Benchmark for orthorhombic perovskite BaPbO3

### Volume
| source | value | notes |
|---|---|---|
| r2SCAN | 15.79 Å³/atom | calculated |
| AM05 | 15.86 Å³/atom | calculated |
| LDA | 15.43 Å³/atom | calculated |
| PBEsol | 15.68 Å³/atom | calculated |
| MS2 | 15.9 Å³/atom | calculated |
| LAK | 16.37 Å³/atom | calculated |
| B3LYP | 16.2 Å³/atom | calculated |
| PET-OMat-S+D3(BJ) (machine-learned potential) | 16.13 Å³/atom | calculated |
| vdW-DF2 | 17.98 Å³/atom | calculated |
| HSE06 | 15.55 Å³/atom | calculated |
| PET-OMAD-S (machine-learned potential) | 15.81 Å³/atom | calculated |
| SevenNet-0 (machine-learned potential) | 16.52 Å³/atom | calculated |
| PBE | 16.43 Å³/atom | calculated |
| r²SCAN+rVV10 | 15.6 Å³/atom | calculated |
| experiment | 15.44 Å³/atom | diffraction |